First-principles data

formula & space group & system & theory & result & measured \\
\hline
NiCuF7 & No. 2 & compare: mixture & RPBE & RPBE equilibrium volume 16.71 Å3/atom; E_form (GGA-RPBE) -1.248 eV per atom; highest RPBE on-site magnetic moment 0.93 Bohr magnetons & - \\
Mg5Se3 & No. 123 & - & r2SCAN+rVV10 & net magnetization 0.0 μB per atom & - \\
B2O3 & Imm2 & - & r²SCAN & modulus of rigidity (G) 161 GPa; elastic modulus (E) 359 GPa & B2O3 (amorphous): shear modulus 6.8 GPa (glass, listed for glass transition range), Young's modulus 17.4 GPa (293 K) \\
PdNiBa2O5 & No. 65 & - & r2SCAN+U & volume 14 Å3/atom & - \\
MoW2O7 & No. 65 & - & r2SCAN+U+rVV10 & maximum on-site magnetic moment 1.21 Bohr magnetons; saturation magnetisation μ_0M_s 0.37 T; Fermi-level spin polarization magnitude 100 %; ferromagnetic stabilization energy relative to the lowest competing magnetic order 11 meV per magnetic atom & - \\
HfBiYO5 & No. 14 & - & r2SCAN+rVV10 & E_f -3.1 eV per atom & - \\
TiCrSr2O6 & No. 123 & - & r2SCAN+U & density ρ 5.32 g/cm^3; formation energy with respect to competing phases 19 meV atom⁻¹ & - \\
GaZnN2 & No. 166 & - & r²SCAN & volume 12 Å3/atom & - \\
NbAsS5 & No. 15 & - & r2SCAN+rVV10 & density ρ 3.16 g/cm^3; formation energy with respect to competing phases 93 meV atom⁻¹; cohesion energy 4.13 eV per atom & - \\
perovskite barium zirconium sulfide & No. 62 & - & HSEsol & calculated minimum direct energy gap 1.37 eV; calculated E_g (with SOC) 1.36 eV; density ρ 4.55 g/cm^3; formation energy with respect to competing phases -30 meV atom⁻¹ & band gap 1.78 eV (powder, diffuse reflectance), band gap 1.94 eV (powder) \\
ZnSr2GeS5 & No. 14 & - & r²SCAN & volume 25 Å3/atom & - \\
MoPO4 & No. 62 & - & HSE06 & calculated band gap 3.0 eV & - \\